HSE gives the (010) surface plane of CaAl$_{2}$O$_{4}$ (P2$_{1}$/m) (3.8 Å film) a calculated bandgap of 5.1 eV.
PET-OMat-S (machine-learned potential) predicts that Ag$_{2}$GeS$_{2}$Se (Cmc2$_{1}$) has a bulk modulus B of 49 GPa.
GGA-PBEsol predicts that a $\mathrm{Cu_{Al}}$ center in FeSi-type PdAl (1 in 16) has a near-Fermi-level density of states (DOS, window half-width ≈ 0.4 eV) of 0.335 states/eV per atom.
GGA-PBEsol gives the (110) surface plane of Sc$_{8}$RuCu$_{2}$ (C2/m) (13.4 Å film) an electron work function of 3.2 eV.
r2SCAN+rVV10 predicts that Fe substituting for Cu (site 2 of 5) in Y2Cu7Al (P-4m2) (1 in 28) has a near-Fermi-level density of states (DOS, window half-width ≈ 0.4 eV) of 0.517 states/eV per atom, a spin polarisation near the Fermi level of -5.97 % and a highest spin magnetic moment among all atomic sites of 2.960 Bohr magnetons.
v2-sregTM gives Sn$_{2}$Ge$_{5}$ (P-1) a near-Fermi-level density of states (DOS, window half-width ≈ 0.4 eV) of 0.067 states/eV per atom.
r²SCAN predicts that Cu$_{3}$PSe$_{4}$ (Pmn2$_{1}$) has an a of 7.675 Å, a lattice parameter b of 6.667 Å and a unit-cell parameter c of 6.377 Å. As measured, it has a = 7.685, b = 6.656, c = 6.377 Å (on the paper's own axes).
r²SCAN predicts that the (101) surface plane of tetragonal LaNbO$_{4}$ (14.6 Å film) has a γ$_{surf}$ of 1.0 J/m².
DFT-LDA predicts that Mo substituting for Sb in SnSb2Te4 (R-3m) (1 in 8) has a cell spin magnetic moment of 2.999 Bohr magnetons and a highest spin magnetic moment among all atomic sites of 1.928 Bohr magnetons.
r2SCAN+D3(BJ) predicts that a freestanding sheet of USeO$_{5}$ (P2$_{1}$/m) (2 layers) has a cleaving energy of 0.4 J/m².
HSE predicts that a neutral Si vacancy in Ba3Ga4Si2 (C2/m) (27-atom cell, from the pure elements) (remark: doubtful: it includes the strain energy of another functional's geometry) has a formation energy E$_{f}$ of 2.1 eV.
DSH predicts that a $\mathrm{Fe_{Cr}}$ center in CrAl (Fd-3m) (1 in 16) (remark: doubtful: the moment doesn't fit the electron count, so bands are partly filled on this k-mesh) has a calculated gap between the highest occupied and lowest unoccupied levels of 0.000 eV, a cell spin magnetic moment of 5.752 Bohr magnetons and a highest spin magnetic moment among all atomic sites of 3.893 Bohr magnetons.
HSE predicts that VInO$_{3}$ (R3c) has a calculated bandgap of 2.1 eV.
GGA-PBEsol gives Co$_{4}$Ag$_{5}$Cu$_{3}$ (P3m1) a bulk modulus B of 154 GPa.
r²SCAN gives a neutral $\mathrm{V_{S}}$ center (next to 1 Ta) in a sheet of TaSnPtS$_{6}$ (27-atom cell) (remark: doubtful) an electron work function of 5.1 eV.
r²SCAN gives a neutral $\mathrm{V_{Mo}}$ center in Mo$_{6}$IrCu (Pm-3) (32-atom cell) a near-Fermi-level density of states (DOS, window half-width ≈ 0.4 eV) of 0.911 states/eV per atom.
MACE-MPA-0 (machine-learned potential) predicts that Fe8Si7Ge (R3) has a cell volume per atom of 11 Å^3/atom.
GGA-PBEsol gives a $\mathrm{Cd_{Ga}}$ center in Y$_{2}$Zn$_{4}$GaAl$_{3}$ (P-4m2) (1 in 4) a near-Fermi-level density of states (DOS, window half-width ≈ 0.4 eV) of 0.274 states/eV per atom.
r2SCAN+D4 gives Cd$_{3}$HgS$_{2}$Se$_{2}$ (R3m) a hole eff. mass (directional harmonic avg.) of 0.204 m_e.
r2SCAN+D3(BJ) predicts that a sheet of Hf2NbTe2 (I4/mmm) (2 layers) has an electron work function of 3.9 eV.
HSE predicts that the (110) surface of CrCo5Ga4 (P4/mmm) (8.0 Å film) (remark: doubtful) has an electron work function of 4.4 eV.
r2SCAN+rVV10 predicts that the (11-20) surface of MgSc2MnO6 (R-3) (7.9 Å film) has an ionisation energy of 5.9 eV.
GGA-PBEsol predicts that TiPt$_{4}$Pd$_{3}$Si$_{8}$ (Pm) has a near-Fermi-level density of states (DOS, window half-width ≈ 0.4 eV) of 0.379 states/eV per atom.
DFT-LDA gives the (001) surface plane of NbW$_{6}$Mo$_{5}$ (Immm) (13.4 Å film) (remark: doubtful) a near-Fermi-level density of states (DOS, window half-width ≈ 0.2 eV) of 0.668 states/eV per atom.
OFR2 gives a neutral $\mathrm{O_{i}}$ center in Ti$_{5}$Al$_{2}$C$_{2}$N (R-3m) (40-atom cell, from the pure elements) (remark: doubtful: it includes the strain energy of another functional's geometry) a formation energy E$_{f}$ of -3.7 eV.
HSE gives a (10-10) surface slab of MgCd$_{3}$Zn$_{2}$S$_{6}$ (about 12 Å thick ({11-20} on the underlying hexagonal axes)) a CBM depth below vacuum of 3.6 eV.
MACE-MPA-0 (machine-learned potential) predicts that Li$_{4}$TaNbV$_{2}$S$_{8}$ (Imm2) has a bulk modulus B of 64 GPa.
rev-vdW-DF2 predicts that CaRhBi$_{2}$ (P4/nmm) has a near-Fermi-level density of states (DOS, window half-width ≈ 0.2 eV) of 0.708 states/eV per atom.
r2SCAN+D3(BJ)+SOC gives AgSn$_{4}$Se$_{5}$ (I4/m) (remark: doubtful: it includes the strain energy of another functional's geometry) a formation energy from the elements of -0.4 eV atom⁻¹.
r²SCAN predicts that the (11-20) surface of TiCo2Al2 (R3m) (5.5 Å film) (remark: doubtful: the cells may differ in a second way, such as a distortion that only some of them made, so their differences needn't come from the stated change) has a near-Fermi-level density of states (DOS, window half-width ≈ 0.2 eV) of 0.766 states/eV per atom, a spin polarisation near the Fermi level of -16.24 % and a highest spin magnetic moment among all atomic sites of 1.403 Bohr magnetons.
r²SCAN predicts that the (100) surface plane of ZrPd$_{5}$Ag$_{2}$ (I4/mmm) (8.1 Å film) has a near-Fermi-level density of states (DOS, window half-width ≈ 0.2 eV) of 0.280 states/eV per atom.
r2SCAN+SOC gives Pb substituting for Sb in CaPt7Sb2P2 (I4/mmm) (1 in 4) (remark: doubtful: it includes the strain energy of another functional's geometry) a ΔE$_{sub}$ of 0.4 eV.